Computed values

At the r2SCAN meta-GGA level, intermetallic Sc₂PtZn (space group Fm3̄m, #225) shows an elastic shear modulus of 50 GPa and an elastic modulus of 131 GPa.
At the r2SCAN+rVV10 level, Sn₂CuRh₂Zr₂Li (space group R3m, #160) shows an elastic shear modulus of 49 GPa and an elastic modulus of 132 GPa.
At the r2SCAN meta-GGA level, YAg₂Zn₂As₃O₁₂ (space group I4₁/acd, #142) shows an elastic shear modulus of 44 GPa and an elastic modulus of 117 GPa.
At the r2SCAN meta-GGA level, melilite-type Al₂Ca₂GeO₇ shows an elastic shear modulus of 52 GPa and an elastic modulus of 134 GPa.
At the r2SCAN+rVV10 level, Be₃P₂Se₂ (space group I4₁/amd, #141) shows an elastic shear modulus of 64 GPa and an elastic modulus of 154 GPa.
According to r2SCAN+U, WBO4 (space group Amm2) has an elastic shear modulus of 120 GPa and an elastic modulus of 297 GPa.
According to r2SCAN+rVV10, AgCu2TaS4 (space group P-42m) has an elastic shear modulus of 20 GPa and an elastic modulus of 51 GPa.
According to DFT (PBEsol), the lithium gold antimonide LiAuSb (space group P6₃/mmc, #194) has an elastic shear modulus of 15 GPa and an elastic modulus of 41 GPa.
According to r2SCAN+U, Ca₄Mn₃O₁₅B₃C (space group P6₃, #173) has an elastic shear modulus of 64 GPa and an elastic modulus of 161 GPa.
At the r2SCAN+U level, the iron tungsten oxide FeW₂O₆ (space group P1̄, #2) shows an elastic shear modulus of 91 GPa and an elastic modulus of 236 GPa.
At the r2SCAN+U level, Cu₂O (copper(I) oxide) (space group Cmce, #64) shows an elastic shear modulus of 8 GPa and an elastic modulus of 24 GPa. Experiment gives Cu2O (Pn-3m) a shear modulus of 10.3 GPa (single crystal, ultrasonic). Experiment gives Cu2O (cuprite, Pn-3m) a Young's modulus of 30.12 GPa.
At the r2SCAN+rVV10 level, Be₂PH (space group Pm, #6) shows an elastic shear modulus of 60 GPa and an elastic modulus of 144 GPa.
At the r2SCAN meta-GGA level, Sm₃O₄F (space group R3̄m, #166) shows an elastic shear modulus of 55 GPa and an elastic modulus of 147 GPa.
At the r2SCAN meta-GGA level, the praseodymium nickel boride PrNi₄B (space group P6/mmm, #191) shows an elastic shear modulus of 75 GPa and an elastic modulus of 196 GPa.
According to r2SCAN+rVV10, intermetallic Y₃Pd₇Au₂ (space group P2/m, #10) has an elastic shear modulus of 68 GPa and an elastic modulus of 177 GPa.
According to r2SCAN meta-GGA, the lanthanum aluminum iodide La₂AlI₃ (space group P3̄m1, #164) has an elastic shear modulus of 9 GPa and an elastic modulus of 23 GPa.